Computed values

formula; space group; system; theory; result; experimental value
Na4ICl3; P63/mmc; -; DFT-PBE; "density 2.13 g/cm³; energy above competing phases 55 meV/atom; cohesive energy 2.89 eV/atom"; -
NaGe2MoO6; C2/c; -; r2SCAN+rVV10; "largest atomic moment 1.66 μB; magnetisation 0.29 T"; -
radium magnesium chloride Ra2MgCl6; Fm-3m; -; r2SCAN+rVV10; formation energy -2.72 eV/atom; -
LiB3O5; C2221; -; DD-r2SCANH; excess of the least direct gap over the band gap by DD-r2SCANH 0.05 eV; -
barium actinium copper oxide BaAc2Cu2O6; I4/mmm; -; DFT-r2SCAN; volume 14.7 Å³/atom; -
enargite (Cu3AsS4); -; -; HSEsol; "computed least direct gap 1.23 eV; density 4.60 g/cm³; energy above competing phases -38 meV/atom"; smallest direct gap 1.44 eV (optical and photocurrent spectra), density 4.45 g/cm³ (enargite, specific gravity)
MgSeO3; R-3; -; r2SCAN+rVV10; formation energy -1.80 eV/atom; MgSeO3 (amorphous): formation enthalpy -892.22 kJ/mol, or -1.8494 eV/atom (298 K)
SrFe2O4; F-43m; -; r2SCAN+U; computed least direct gap 2.83 eV; -
NH4HPCl3; P-1; -; r2SCAN+D4; magnetic moment 0.00 μB/atom; -
copper beryllium indium sulfide CuBeInS3; Cc; -; DFT-r2SCAN; volume 18.6 Å³/atom; -
titanium rhodium phosphide TiRhP; Pnma; NSP calculation; DFT-r2SCAN; computed band gap 0.00 eV; -
yttrium platinum boride YPt2B; I-42d; -; DFT-PBE; "density 11.76 g/cm³; energy above competing phases 333 meV/atom; cohesive energy 6.06 eV/atom; states at Fermi level 0.43 per eV per atom"; -